sodium yttrium fluoride (NaYF4) in R-3m, no. 166 by PET-OMat-S (machine-learned potential) -> cell volume per atom 14 Å³ per atom
Sn5C7Si4 in P3m1, no. 156 by DFT-PBEsol -> cell volume per atom 15 Å³ per atom
TaVS5 in I4mm, at 1 GPa by PET-OMAD-S (machine-learned potential) -> cell volume per atom 30 Å³ per atom
silicon dioxide (SiO2) in I-4, no. 82 by rigid-ion Morse (force field) (remark: doubtful) -> cell volume per atom 16 Å³ per atom [experiment: SiO2 (P3221): volume = 12.57 Å³/atom (diffraction)]
Pd2Co2GeSi in P-6m2, no. 187 by MACE-MPA-0 (machine-learned potential) (remark: not the ground state) -> cell volume per atom 13 Å³ per atom
ZrGa2-type TiAl2 by DFT-r2SCAN -> cell volume per atom 16 Å³ per atom [experiment: volume = 16.09 Å³/atom (diffraction)]
ScCu2 in I4/mmm, no. 139 by SevenNet-l3i5 (machine-learned potential) -> cell volume per atom 15 Å³ per atom
Mn3Ni6InGa2 in P-3m1, -2.4% biaxial strain in the (0001) plane by MACE-MPA-0 (machine-learned potential) -> cell volume per atom 13 Å³ per atom
MnNiPO5 in C2/c, no. 15 by PBE+U -> cell volume per atom 11 Å³ per atom
Ti3VO8 in Cmmm, no. 65 by MACE-MPA-0 (machine-learned potential) -> cell volume per atom 11 Å³ per atom
wurtzite indium(III) phosphide in P6_3mc, no. 186 by PBE+D3(BJ) -> cell volume per atom 26 Å³ per atom [experiment: InP (F-43m): volume = 25.03 Å³/atom (diffraction)]
LaRu3SiSb in P-6m2, +0.8% uniaxial strain along [1-100] by DFT-PBEsol -> cell volume per atom 18 Å³ per atom
K2TaNbO6 in P4/mmm by DFT-PBEsol -> cell volume per atom 13 Å³ per atom
Ba3Mn2WO9 in P6_3/mmc, no. 194 by PBE+U -> cell volume per atom 14 Å³ per atom
LiIn in Pm-3m, no. 221 by MACE-MPA-0 (machine-learned potential) -> cell volume per atom 20 Å³ per atom [experiment: LiIn (Fd-3m): volume = 19.53 Å³/atom (diffraction)]
LaLuCO in R3m, no. 160 by DFT-r2SCAN -> cell volume per atom 17 Å³ per atom